DFT-r2SCAN predicts that Sn₃ZrS₈ (No. 166) (ε_biax = +1.5% in the (0001) plane, all other strains zero) has a harmonic average of the effective mass of holes over crystal directions of 1.025 m_e, a total energy per atom referenced to zero strain of 3.593 meV/atom and an average of the two in-plane principal stresses (tension taken as positive) of 1.550 GPa.

DFT-PBEsol predicts that InCu₂ScS₄ (No. 82) (biaxial ε∥ = +0.75%, (100) plane) has a volume of 20.6 Å³/atom.

PBE+D3(BJ) gives HfV4S5Se5 (P3m1) (at 2 GPa) a lattice constant a of 3.308 Å, a length of lattice vector c of 28.00 Å, a density of 5.868 g cm⁻³, a mean nearest-neighbour distance of 2.431 Å, a minimum first-shell distance around S of 2.347 Å and a d_max from S to its first coordination shell of 2.367 Å.

PBE+D3(BJ) predicts that Al4B4N4As3P (P-6m2) (+1.5% biaxial strain in the (0001) plane) has a lattice constant a of 6.548 Å, a length of lattice vector c of 6.512 Å, a density of 3.180 g cm⁻³, a mean nearest-neighbour distance of 1.877 Å, a minimum first-shell distance around As of 1.895 Å and a d_max from As to its first coordination shell of 1.917 Å.

DFT-PBEsol predicts that ordered Ga₀.₁₂₅Sc₀.₈₇₅N (No. 25) has a density of 3.712 g cm⁻³, a mean nearest-neighbour distance of 2.062 Å, a lattice constant a of 3.397 Å, a lattice parameter b of 6.812 Å, a length of lattice vector c of 9.597 Å and an average Sc-site bond length (4 nearest neighbors) of 2.093 Å.

PET-MAD-S 1.6 (machine-learned potential) gives InBN₂ (No. 156) (remark: without LO-TO splitting) an ω_max(Γ) of 1158 cm⁻¹.

DFT (LDA) predicts that Cd2SSe (R3m) has a volume of 25.7 Å³/atom.

DFT-PBEsol predicts that Ti₃MoSi₄ (No. 47) has a volume of 14.2 Å³/atom.

DFT-r2SCAN gives VFeMn₄O₈ (No. 12) a largest on-site spin moment of 4.510 μ_B.

DFT-r2SCAN predicts that GeSnO4 (P63mc) has a volume of 24.4 Å³/atom.

rigid-ion Morse (force field) gives NiCoO2 (R-3m) (+0.75% biaxial strain in the (0001) plane) a total energy per atom referenced to zero strain of 0.684 meV/atom and an average of the two in-plane principal stresses (tension taken as positive) of 1.087 GPa.

DFT-PBE gives MoTiN₂ (No. 187) (under 9 GPa) (remark: without LO-TO splitting) an ω_max(Γ) of 606 cm⁻¹.

DFT-r2SCAN predicts that TaNbO5 (Pmm2) (+1.12% shear strain between [100] and [001]) has a mean nearest-neighbour distance of 1.879 Å, a minimum first-shell distance around Ta of 1.849 Å and a d_max from Ta to its first coordination shell of 2.198 Å.

DFT-PBEsol gives K2AgAs (P63/mmc) a min. optical phonon freq. at Γ (imag. as negative) of 38.33 cm⁻¹.

DFT-PBEsol gives PdPtGe₂ (No. 26) a DOS within ~0.2 eV of EF of 0.279 states/eV per atom.

DFT-PBE predicts that PbCdSeTe (P3m1) has a min. optical phonon freq. at Γ (imag. as negative) of 22.61 cm⁻¹.

DFT-PBEsol gives Al₂CoIr (No. 123) a DOS within ~0.2 eV of EF of 0.296 states/eV per atom, an average Fermi velocity of 4.173 10⁵ m/s, a spin polarization around the Fermi energy of 19.87 % and a largest on-site spin moment of 0.287 μ_B.

PET-OMAD-S (machine-learned potential) predicts that monoclinic WO3 (P21/c) (+2% uniaxial strain along [100], other dimensions held) has a total energy per atom referenced to zero strain of 3.353 meV/atom and a σ (uniaxial, tension positive) of 2.202 GPa.

RPBE predicts that GeSb₂S₄ (No. 119) has a min. optical phonon freq. at Γ (imag. as negative) of -177.4 cm⁻¹.

rev-vdW-DF2 predicts that ordered WS₀.₇₅Se₁.₂₅ (No. 156) (biaxial ε∥ = +2%, (0001) plane) has a volume of 20.2 Å³/atom.

DFT-PBE predicts that ordered In₀.₅GaAl₀.₅O₃ (No. 8) (biaxial ε∥ = +1%, (100) plane) has a volume of 11.7 Å³/atom.

SevenNet-0+D3(BJ) (machine-learned potential) gives ordered W₀.₂₅Mo₀.₇₅S₂ (No. 25) a formation enthalpy of -1.03 eV/atom.

Experimentally, MoSSe (Janus 2H-type monolayer, P3m1) has a highest zone-centre phonon of 444 cm⁻¹ (monolayer, 10 K, Raman). GFN1-xTB (tight binding) predicts that MoSSe (No. 186) (uniaxially strained by +1.6% along [1-100]) (remark: doubtful: it relaxed to a cell whose proportions differ from the given one's by over 8%; without LO-TO splitting) has an ω_max(Γ) of 362 cm⁻¹.

In experiments on Cs2Se (phase not stated), the density is 4.39 g/cm³ (pycnometric). DFT-PBE predicts that Cs₂Se (No. 194) has a lattice constant a of 6.067 Å, a length of lattice vector c of 8.210 Å, a density of 4.376 g cm⁻³, a mean nearest-neighbour distance of 3.688 Å and a shortest Cs–X distance (X any atom) of 3.503 Å.